{"formula": "V2Ta2Mo3", "sg": "C2/m", "xc": "AM05", "remark": "doubtful: it includes the strain energy of another functional's geometry", "heat of formation [eV per atom]": -0.10}
{"formula": "hafnium zirconium indium carbide Hf3ZrIn2C2", "sg": "P-3m1", "xc": "optB88-vdW", "remark": "doubtful: it includes the strain energy of another functional's geometry", "heat of formation [eV per atom]": -0.77}
{"formula": "Al2Ga3P4As", "sg": "R3m", "xc": "PBEsol", "heat of formation [eV per atom]": -0.45}
{"formula": "MnTe2", "sg": "P-3m1", "measured": "MnTe2 (Pa-3): formation enthalpy = -125 kJ/mol (at 298 K, from electromotive forces at 300–450 K)", "xc": "SCAN+rVV10", "heat of formation [eV per atom]": -0.38}
{"formula": "C11H24Cl6Ga2Te2", "sg": "P-1", "xc": "PET-MAD-S 1.6 (machine-learned potential)", "remark": "doubtful: it includes the strain energy of another functional's geometry", "heat of formation [eV per atom]": -0.36}
{"formula": "Ni6Ge2Si", "sg": "P-62m", "xc": "AM05", "remark": "doubtful: it includes the strain energy of another functional's geometry", "heat of formation [eV per atom]": -0.48}
{"formula": "hafnium tantalum niobium sulfide HfTaNb2S8", "sg": "C2/m", "xc": "r²SCAN", "remark": "doubtful: it includes the strain energy of another functional's geometry", "heat of formation [eV per atom]": -1.34}
{"formula": "rutile NbO2", "measured": "formation enthalpy = -797 kJ/mol (rutile type)", "xc": "r²SCAN", "heat of formation [eV per atom]": -2.80}
{"formula": "barium iron cobalt carbide Ba6FeCoC8", "sg": "P-1", "xc": "PBEsol", "heat of formation [eV per atom]": 0.05}
{"formula": "GeTa4C4Sn", "sg": "I-4", "xc": "WC", "remark": "doubtful: it includes the strain energy of another functional's geometry", "heat of formation [eV per atom]": 0.41}
{"formula": "Li2LaYS4", "sg": "I-4m2", "xc": "PBEsol", "heat of formation [eV per atom]": -1.86}
{"formula": "ZrW2S5Te", "sg": "P3m1", "xc": "rVV10", "heat of formation [eV per atom]": -0.87}
{"formula": "lead gallium tantalum oxide Pb4GaTaO8", "sg": "Cmmm", "xc": "r²SCAN", "heat of formation [eV per atom]": -1.82}
{"formula": "copper indium oxide Cu3InO6", "sg": "Cmmm", "xc": "PBEsol+D3(BJ)", "remark": "doubtful: it includes the strain energy of another functional's geometry", "heat of formation [eV per atom]": -0.70}
{"formula": "intermetallic Ni3Cu2Ga", "sg": "Cmmm", "xc": "MS0", "remark": "doubtful: it includes the strain energy of another functional's geometry", "heat of formation [eV per atom]": -0.15}
{"formula": "intermetallic YAu2Al", "sg": "Fm-3m", "xc": "TM", "heat of formation [eV per atom]": -0.64}
{"formula": "Si13C", "sg": "Imm2", "xc": "LDA", "remark": "doubtful: it includes the strain energy of another functional's geometry", "heat of formation [eV per atom]": 0.09}
{"formula": "CsAs4N3O6", "sg": "P6/mmm", "xc": "HSE06+D3(BJ)", "remark": "doubtful: it includes the strain energy of another functional's geometry", "heat of formation [eV per atom]": -0.96}
{"formula": "strontium copper gold arsenide Sr4CuAuAs2", "sg": "I4mm", "xc": "SevenNet-l3i5 (machine-learned potential)", "heat of formation [eV per atom]": -0.79}
{"formula": "Ga2AlN2As", "sg": "P63mc", "xc": "rev-vdW-DF2", "heat of formation [eV per atom]": -0.26}
{"formula": "CuNa2SbS4", "sg": "I-42m", "xc": "PBEsol", "heat of formation [eV per atom]": -0.53}
{"formula": "intermetallic La3Pt2CuIn3", "sg": "P-62m", "xc": "r²SCAN", "heat of formation [eV per atom]": -0.92}
{"formula": "IrInF6", "sg": "R-3m", "xc": "optPBE-vdW", "remark": "doubtful: it relaxed to a cell whose proportions differ from the given one's by over 8%", "heat of formation [eV per atom]": -1.82}
{"formula": "intermetallic NbAu3", "sg": "Pmmn", "xc": "r²SCAN", "heat of formation [eV per atom]": -0.08}